Computed values

Fe$_{6}$GeSi (P4/mmm); N12; N(E) within ~0.4 eV of E$_{F}$ 0.984 states/eV per atom; DOS spin polarization near E$_{F}$ -55.56 %; largest local spin magnetic moment μ$_{spin}$ 2.138 μ_B
Nb$_{2}$Se$_{8}$TaW (Pmm2); r²SCAN+D3(BJ); lattice constant a 3.416 Å; b lattice parameter 12.94 Å; lattice constant c 5.927 Å
NbS (P$\bar{6}$m2), iron at the niobium position (Fe$_{Nb}$), Fe doping level: 12.5%; r2SCAN meta-GGA (remark: doubtful); N(E) within ~0.4 eV of E$_{F}$ 0.570 states/eV per atom; DOS spin polarization near E$_{F}$ -9.69 %; total spin moment m$_{s}$ of the cell 3.565 μ_B; largest local spin magnetic moment μ$_{spin}$ 3.153 μ_B
ClLi, (110) film, about 12 Å thick, with silver in place of the outermost lithium; PBEsol+D3(BJ); calculated VBM–CBM gap 1.8 eV
AuGaSe2 (Pna21), (010) surface, 12.8 Å film; HSE06 hybrid DFT; specific surface energy 0.1 J m⁻²
AuHfPt$_{2}$ (P4/mmm); OFR2; N(E) within ~0.2 eV of E$_{F}$ 0.270 states/eV per atom; mean Fermi velocity ⟨v$_{F}$⟩ 7.395 10⁵ m/s
GaInO$_{4}$Zn (R3m), rhodium at the zinc position (Rh$_{Zn}$), 1-in-7 replacement; DFT (PBEsol); ΔE$_{sub}$ 4.1 eV
F$_{2}$O$_{6}$P$_{2}$Ti (P$\bar{3}$), sheet, 1 layer thick; HSE06+D3; electron affinity χ 4.7 eV
BrCl$_{2}$Sc (C2/m); PET-MAD-S 1.6+D3(BJ) (machine-learned potential); modulus of rigidity (Hill average) 5.84 GPa; polycrystalline Young's modulus (Hill) 15.51 GPa; VRH Poisson's ratio 0.329
LaCoO3 (R-3c); HSE06 hybrid DFT (remark: doubtful: it includes the strain energy of another functional's geometry); E$_{f}$ -2.5 eV atom⁻¹; vs measured: formation enthalpy -1232 kJ/mol (powder, 298.15 K, acid solution calorimetry)
Cd$_{2}$Mg$_{2}$STe$_{3}$ (C2), bismuth at the tellurium position (Bi$_{Te}$) (site 2 of 2), 1-in-12 replacement; DFT (PBEsol); total spin moment m$_{s}$ of the cell 1 μ_B; largest local spin magnetic moment μ$_{spin}$ 0.290 μ_B
Co$_{2}$PtSi$_{2}$ (P4/mbm), (100) surface plane, slab thickness = 16.5 Å; r2SCAN meta-GGA (remark: doubtful: a missing or small moment may come from starting with too little spin, or none); mean distance to the closest neighbouring atom 2.348 Å; film thickness t from the outermost nuclear positions 15.09 Å; minimum distance between any two atoms 2.260 Å
Ni$_{4}$O$_{8}$Zn (R$\bar{3}$m), neutral interstitial lithium (Li$_{i}$), periodic cell with 26 atoms; HSE12 (remark: not the ground state); total spin moment m$_{s}$ of the cell 5 μ_B; largest local spin magnetic moment μ$_{spin}$ 1.742 μ_B
MnPt$_{2}$Sc (I4/mmm), (100) surface plane, slab thickness = 6.1 Å; HSE06 hybrid DFT; net magnetic moment μ 1.1 μB/atom
Pb$_{3}$SeSn$_{3}$Te$_{5}$ (P2/m), (110) surface plane, slab thickness = 11.6 Å; mBEEF; electron affinity χ 4.2 eV
O$_{4}$WY (C2/c), (010) surface plane, slab thickness = 5.5 Å; DFT-LDA (remark: doubtful: the cell's symmetry or starting geometry may have kept it from a lower structure); electron work function 3.5 eV
BiFrNa$_{2}$, (010) film, thickness: approx. 8 Å, indexing: ordered cell, substitution: K for outermost Na; HSE06 hybrid DFT; calculated VBM–CBM gap 0.3 eV
O$_{2}$RbSc (I$\bar{4}$2d), (110) surface plane, slab thickness = 10.5 Å; HSE06 hybrid DFT; calculated direct gap E$_{g}$,dir 3.946 eV
BaIrGa2 (P63/mmc); SevenNet-l3i5 (machine-learned potential) (remark: without LO-TO splitting); highest phonon wavenumber at q = 0 (without LO–TO splitting) 175 1/cm
CHf$_{2}$N$_{4}$ (P$\bar{3}$m1), (10$\bar{1}$1) surface plane, slab thickness = 5.7 Å; r²SCAN+D3(BJ)-ATM; VBM depth below vacuum 5.8 eV
fluorite-type Al$_{2}$Pt (Fm$\bar{3}$m), bismuth at the platinum position (Bi$_{Pt}$), 1-in-16 replacement; HSE06 hybrid DFT; ΔE$_{sub}$ 3.1 eV
GaNi$_{4}$Ta (C2/m), (100) surface plane, slab thickness = 8.5 Å; vdW-DF3-opt1; electron work function 4.9 eV
BaClN$_{3}$ (P2$_{1}$/m), phosphorus at the nitrogen position (P$_{N}$) (3-fold site), 1-in-18 replacement; MACE-MPA-0 (machine-learned potential); ΔE$_{sub}$ 1.8 eV
Ga$_{2}$RhSc$_{3}$ (P4/mmm), (110) surface plane, slab thickness = 9.3 Å; r²SCAN+D3(BJ)-ATM; electron work function 3.9 eV
Al$_{2}$NbNi (I$\bar{4}$m2), (100) surface plane, slab thickness = 3.8 Å; PET-OMat-S (machine-learned potential); specific surface energy 1.6 J m⁻²
GeKTe$_{3}$ (P$\bar{1}$); PET-OMat-S (machine-learned potential); frequency of the lowest Γ-point optical mode (negative values denote imaginary frequencies) 25.18 1/cm
Cu$_{2}$LiSe$_{4}$Ta (P$\bar{4}$2m), arsenic at the selenium position (As$_{Se}$), 1-in-16 replacement; DFT (PBEsol) (remark: doubtful: the moment doesn't fit the electron count, so bands are partly filled on this k-mesh); calculated largest energy gap near the Fermi level 1.369 eV; calculated energy of the lowest unoccupied state relative to the highest occupied state 0.000 eV
Ag2MnCl5 (P1); HSE03 (remark: doubtful); calculated largest energy gap near the Fermi level 1.453 eV
MnNb$_{2}$Ta$_{2}$ (I4/mmm); HSE06 hybrid DFT; N(E) within ~0.4 eV of E$_{F}$ 0.704 states/eV per atom
Co$_{4}$FePd$_{4}$Pt (Pmm2); r2SCAN meta-GGA (remark: doubtful: it includes the strain energy of another functional's geometry); mixing energy relative to FeCo$_{4}$Pt$_{5}$ and FeCo$_{4}$Pd$_{5}$ in the Pmmm structure -0.541 meV per atom
InGa2N2As (Imm2); PET-OMat-S (machine-learned potential); frequency of the lowest Γ-point optical mode (negative values denote imaginary frequencies) 82.00 1/cm
NaRuF6 (C2); HSE06 hybrid DFT; calculated VBM–CBM gap 3.7 eV